| Formula | Space group | System | Functional | Result | experimental value |
|---|---|---|---|---|---|
| Zn2SeTe | Pm | under biaxial strain of -2.25% in the (001) plane | r²SCAN | lattice constant a 7.042 Å; lattice constant b 4.079 Å; lattice constant c 10.33 Å; density 5.665 g/cm³; mean distance to the nearest neighbour 2.479 Å; shortest distance from Te to its first shell of neighbours 2.581 Å | - |
| PtZrS4 | P3m1 | - | GW (G₀W₀@LDA) | computed smallest direct gap 1.816 eV | - |
| SrMg5EuSi3 | P4mm | - | PBE+U | lattice constant a 4.476 Å; lattice constant c 11.93 Å | - |
| strontium zirconium trioxide (SrZrO3) | Pnma | - | HSE06@PBE | computed smallest direct gap 5.761 eV | - |
| V2Ti4ZrN7 | R3m | under biaxial strain of -1% in the (0001) plane | PET-OMat-S (machine-learned potential) | energy relative to the unstrained cell 2.860 meV/atom; mean in-plane stress, positive in tension -4.774 GPa | - |
| BiSb3Zr4O14 | R-3m | - | MACE-MPA-0+D3(BJ) (machine-learned potential) | volume 13.8 Å³ per atom | - |
| TiZrN2I2 | Pmm2 | ε_[100] = -0.8%, uniaxial | PBE+D3(BJ) | lattice constant a 3.596 Å; lattice constant b 4.018 Å; lattice constant c 9.143 Å; density 5.290 g/cm³; mean distance to the nearest neighbour 2.332 Å; shortest distance from I to its first shell of neighbours 2.821 Å | - |
| Zn2MgO3 | P3m1 | - | PET-OMat-S (machine-learned potential) | volume 12.3 Å³ per atom | - |
| Ru2CeSi2 | I4/mmm | under biaxial strain of -1% in the (001) plane | SevenNet-0 (machine-learned potential) | volume 17.0 Å³ per atom | unstrained Ru2CeSi2 (I4/mmm): volume 17.15 Å³/atom (diffraction) |
| In4NSb3 | P-4m2 | - | GGA-PBEsol | elastic Debye temperature 177.3 K | - |
| cubic sodium metatantalate | - | - | GGA-PBE | volume 12.6 Å³ per atom | volume 12.15 Å³/atom (diffraction) |
| ZrHfGe2O8 | I-4m2 | - | RPBE+U | hole mass (harmonic mean over directions) 2.551 m_e | - |